First-principles data

AuCu4Al5 (space group Cm) was studied in DFT-PBEsol, where its density of states N(E) averaged over approximately EF ± 0.2 eV equals 0.222 states/eV per atom.

A neutral Pb vacancy defect in PbSnO2 (space group I-4m2) (32-atom simulation cell) was studied in DFT-HSE06, where its theoretical widest DOS gap near the Fermi level EF equals 1.139 eV and its theoretical energy gap between occupied and unoccupied states equals 0.027 eV.

A neutral O vacancy defect (4-fold site) in Na2FeO4 (sodium ferrate(VI)) (space group Cmcm) (28-atom simulation cell) was studied in DFT-r2SCAN, where its total magnetic moment per cell equals 8 μB and its largest on-site spin moment equals 1.544 μB.

Within MACE-MPA-0 (machine-learned potential), TiRuO4 (space group Cmmm) is found to have a cell volume per atom of 11 A^3/atom.

Within DFT (LDA), the (11-20) face of ordered Cd0.5Hg0.5Te (space group R3m) (4.7 Å thick film) is found to have an E_vac − E_VBM of 5.3 eV.

Within DFT (LDA), the (1 0 0) face of Fe2Co5 (space group C2/m) (7.9 Å thick film) is found to have a work function of 4.1 eV.

Sb substituting for Sn in InSnO3Br (space group Pmmm) (1 in 4) was studied in DFT-PBEsol, where its substitution energy equals 0.2 eV.

CoNiCu (space group I4mm) was studied in DFT-r2SCAN, where its magnetization M equals 0.8 μB per atom.

Within DFT-PBE, CoAs (cobalt monoarsenide) (space group Pnma) is found to have a lattice parameter a of 5.260 Å, a unit-cell edge length b of 3.499 Å and a lattice constant c of 5.854 Å. Measurements on it find a = 5.28 Å (orthorhombic MnP-type, 300 K, Pnma setting, powder XRD, on the paper's own axes).

Within DFT-PBEsol, the (11-20) face of Ba2PCl (space group R-3m) (6.9 Å thick film) is found to have a specific surface energy of 0.7 J m⁻².

The (1 1 0) face of Nb2RhGa (space group Pmmm) (4.6 Å thick film) was studied in DFT-PBE, where its work function equals 4.6 eV.

Within r²SCAN+D4, a substitutional Bi impurity at the Se site (site 5 of 6) in ordered Ga0.5Al0.5Se0.75S0.25 (space group P3m1) (1 in every 18 substituted) is found to have a theoretical widest DOS gap near the Fermi level EF of 0.882 eV and a theoretical energy gap between occupied and unoccupied states of 0.000 eV.

Within PBE+D3(BJ), Ga4Se3S (space group P3m1) is found to have a lattice parameter a of 3.728 Å and a lattice constant c of 15.79 Å.

A neutral Pt vacancy defect in PtNiSi2 (space group P4mm) (32-atom cell, μi = μi(pure element)) was studied in DFT-PBEsol, where its energy of formation equals 1.9 eV.

Se substituting for P in zinc-blende AlP (space group F-43m) (1 in 27) was studied in DFT-PBE, where its substitution energy equals 0.6 eV.

Within DFT-PBE, the (11-20) face of ordered In0.5Al0.5As0.5Sb0.5 (space group R3m) (6.5 Å thick film) is found to have an E_vac − E_VBM of 4.9 eV.